formula, space group, system, functional, remark, result, experimental value
SnZr3, I4/mmm, -, HISS, -, density of states N(E) averaged over approximately E_F ± 0.2 eV 0.619 states/eV per atom; mean Fermi velocity ⟨v_F⟩ 4.401 10⁵ m/s, -
InScY2N4, "P4/mmm, tetragonal", -, DFT-PBEsol, without LO-TO splitting, highest-frequency Γ mode without LO–TO splitting 491 cm⁻¹, -
La2C, P-3m1, -, DFT-r2SCAN, -, intrinsic resistivity at 300 K 52 micro-ohm cm, -
Zn2CdS2Se, "Imm2, orthorhombic", -, DFT-PBEsol, -, theoretical electronic band gap 1.1 eV, -
Cd4YSr, "I-4m2, tetragonal", -, DFT-PBEsol, -, E_f -0.2 eV per atom, -
Hg2Be2SeS3, "Pm, monoclinic", -, DFT-HSE06, -, theoretical electronic band gap 2.0 eV, -
GaAlPBi, "Pmm2, orthorhombic", -, B3LYP, -, theoretical electronic band gap 0.3 eV, -
SrCsCO3F, "P-6m2, hexagonal", "biaxially strained by +1.5% in the (11-20) plane, cell otherwise fixed", DFT-r2SCAN, -, elastic strain energy 2.662 meV per atom; mean in-plane stress (negative in compression) 1.549 GPa, -
ScPd2Ag, P4/mmm, on the lattice of ScPd2Cu, DFT-r2SCAN, -, density of states N(E) averaged over approximately E_F ± 0.2 eV 0.248 states/eV per atom; mean Fermi velocity ⟨v_F⟩ 3.047 10⁵ m/s; ħω_p (directional average) 2.685 eV; unscreened plasma energy in the basal plane 2.794 eV; intraband plasma energy for polarisation parallel to the c axis 2.454 eV; mean ρ_0 × λ over crystal directions 43.96 10⁻¹⁶ Ω m², -
zinc-blende ZnTe, -, strained +3% in shear between [110] and [001], DFT-PBEsol, without LO-TO splitting, highest-frequency Γ mode without LO–TO splitting 184 cm⁻¹, "unstrained ZnTe (zinc blende, F-43m): highest zone-centre phonon = 177 cm⁻¹ (single crystal, 300 K, off-resonance Raman)"
Ag3Pt3Mo2, "Amm2, orthorhombic", -, DFT-r2SCAN, doubtful, intrinsic resistivity at 300 K 197 micro-ohm cm, -
Rh2ScCa, "P4/mmm, tetragonal", -, DFT-r2SCAN, doubtful, density of states N(E) averaged over approximately E_F ± 0.2 eV 0.388 states/eV per atom; mean Fermi velocity ⟨v_F⟩ 6.584 10⁵ m/s, -